a TiHfSi4(010) slab (No. 38) (film thickness 7.2 Å) was studied in DFT (PBE), where its work function equals 4.49 eV.
Within DFT (LDA), a 2D form of CdI2-type IrTe2 (3-layer) is found to have a work function of 5.10 eV. Measurements on IrTe2 (P-3m1) find a work function of 5.3 eV (single crystal, (001) face, 298 K, photoemission secondary-electron edge).
a VWO4(100) slab (No. 65) (film thickness 10.0 Å) was studied in DFT (PBE), where its work function equals 4.56 eV.
Within DFT (PBE), a ZnNiSe2(11-20) slab (No. 166) (film thickness 5.4 Å) is found to have a work function of 4.70 eV.
Within DFT (PBE), a Ta2AsP(010) slab (No. 44) (film thickness 5.1 Å) is found to have a work function of 4.51 eV.
a Co3Ge2(11-20) slab (No. 187) (film thickness 3.9 Å) was studied in DFT (PBEsol), where its work function equals 4.84 eV.
Within DFT (PBEsol), the (010) surface of TiIrSi2 (P21/m) (6.0 Å film) is found to have a work function of 4.71 eV.
Within DFT (PBEsol), a (110) slab of Ra (thickness ~11 Å, Hf replacing the outermost Ra atoms) is found to have a work function of 3.57 eV.
Within rev-vdW-DF2, a sheet of GeBiInTe4 (R3m) (2 layers) (remark: doubtful) is found to have a work function of 5.27 eV.
Within DFT (PBEsol), a LaSr(11-20) slab (No. 187) (film thickness 7.7 Å) is found to have a work function of 2.66 eV.
Within DFT (PBEsol), the (100) surface of RhNiAs (P4/nmm) (8.9 Å film) is found to have a work function of 4.96 eV.
a face-centered cubic Rh(111) slab (film thickness 6.5 Å) was studied in DFT (PBEsol), where its work function equals 5.21 eV. In experiments on it, the work function is 5.6 eV ((111) face).
Within DFT (PBE), a NiZr2P(010) slab (No. 11) (film thickness 3.6 Å) is found to have a work function of 3.50 eV.
a Ga8ScBa(010) slab (No. 12) (film thickness 4.6 Å) was studied in rev-vdW-DF2, where its work function equals 4.02 eV.
Within DFT (r2SCAN), a CsCl-type SiCo(110) slab (No. 221) (film thickness 17.7 Å) (remark: doubtful) is found to have a work function of 4.83 eV. In the lab, SiCo (P213) shows a work function of 4.87 eV (polycrystal).
a NbPS(001) slab (No. 71) (film thickness 11.9 Å) was studied in DFT (LDA), where its work function equals 5.28 eV.
A (10-10) slab of ReTiSi (roughly 8 angstroms thick, using the ordered phase's crystallographic axes, outermost rhenium atoms replaced by tungsten) was studied in r2SCAN+SOC, where its work function equals 4.60 eV.
a Co2MoTiSi2(100) slab (No. 31) (film thickness 7.2 Å) was studied in DFT (r2SCAN), where its work function equals 4.57 eV.
a GeSi2C2Sn(100) slab (No. 119) (film thickness 6.9 Å) was studied in WC, where its work function equals 4.57 eV.
a Ti3HfN4(010) slab (No. 12) (film thickness 7.6 Å) was studied in DFT (LDA), where its work function equals 3.50 eV.
a MoW2(001) slab (No. 69) (film thickness 20.2 Å) was studied in DFT (PBEsol), where its work function equals 4.89 eV.
Within DFT (PBEsol), the (001) surface of Ag2Se (P212121) (15.4 Å film) is found to have a work function of 5.17 eV.
The (010) surface of ScVGe2Si2 (Amm2) (7.3 Å film) was studied in DFT (PBEsol), where its work function equals 4.47 eV.
Within DFT (LDA), a CsCl-type ZnTm(110) slab (film thickness 4.9 Å) is found to have a work function of 3.38 eV.
Within DFT (LDA), a MnCaSi(100) slab (No. 129) (film thickness 9.8 Å) is found to have a work function of 3.61 eV.
Within DFT (PBE), a NiAs-type CuSn(11-20) slab (No. 194) (film thickness 6.2 Å) is found to have a work function of 4.34 eV.
Within rev-vdW-DF2, a 2D form of MoAsBr (No. 160) (2-layer) (remark: doubtful) is found to have a work function of 6.01 eV.
A (001) slab of TiSi (thickness ~10 Å, C replacing the outermost Si atoms) was studied in DFT (PBEsol), where its work function equals 3.23 eV.
Zr substituting for Hf (10-fold site) in a sheet of Hf2Te3S3 (under +1% of biaxial strain in its plane, 8.33% Zr) was studied in r2SCAN+D3(BJ)-ATM, where its work function equals 4.83 eV.
Ge replacing Sb (6-fold site) in a sheet of Sb2Se3 (12.5% Ge-doped) was studied in DFT (PBE), where its work function equals 5.04 eV.
Within DFT (PBEsol), the (11-20) surface of PdPtTe2 (R3m) (6.0 Å film) is found to have a work function of 4.86 eV.
a pyrite-type MgTe2(111) slab (film thickness 8.2 Å) was studied in LAK, where its work function equals 4.88 eV.